DFT (PBEsol) gives a (10-10) slab of trigonal SnPb2SeTe2 [P-3m1] (7.7 Å film) an EA of 4.25 eV.

DFT (PBE) gives a (11-20) slab of rhombohedral ordered Cs0.5K0.5Br [R-3m] (7.5 Å film) an EA of 1.70 eV.

HSE06 hybrid DFT gives the (0001) surface of Li3Bi [P63/mmc] (8.5 Å film) an EA of 1.95 eV.

PBE+D3 predicts that a sheet of trigonal In2S3 [P-3m1] (1 layer) has an EA of 5.83 eV.

PBEsol+D3 gives a sheet of rhombohedral magnesium indium selenide MgIn2Se4 [R-3m] (2 layers) an EA of 4.78 eV.

HSE06@PBE predicts that a sheet of CdSnCl4 [C2/m] (1 layer) has an EA of 3.42 eV.

Experiment gives BN (cubic, F-43m) an electron affinity of -0.3 eV. DFT (PBEsol) predicts that a sheet of r-BN [R3m] (3 layers) (remark: doubtful) has an EA of 1.53 eV.

LAK predicts that a (001) film of KO4Cl (about 7 Å thick, with Se for the outermost O) has an EA of 4.43 eV.

r2SCAN meta-GGA gives a sheet of hexagonal BAs [P6_3/mmc] (3 layers) an EA of 4.95 eV.

HSE06@PBE predicts that a sheet of monoclinic ordered Mg0.5Zn0.5Cl2 [P2/m] (2 layers) has an EA of 3.00 eV.

DFT (PBEsol) gives a (11-20) slab of trigonal ordered Mg0.5Zn0.5O [P3m1] (9.8 Å film) an EA of 3.71 eV.

PBE+D3(BJ) gives a sheet of rhombohedral Bi2Te2S [R-3m] (1 layer) an EA of 4.39 eV.

HSE06@PBE predicts that a sheet of W2S3Se [Pm] (2 layers) (remark: doubtful) has an EA of 3.47 eV.

HSE06@PBE gives the (110) surface of HfZrO4 [I41/a] (5.4 Å film) an EA of 1.68 eV.

When MoTe2 (P63/mmc) is measured, the electron affinity is 4.14 eV (film, 5.6 nm, UPS valence edge combined with the Tauc gap). rev-vdW-DF2 predicts that a sheet of 2H-MoTe2 [P6_3/mmc] (3 layers) has an EA of 4.16 eV.

HSE03 gives a (1 0 0) slab of tetragonal lead tin selenide PbSn4Se5 [I4/mmm] (4.2 Å film) an EA of 3.39 eV.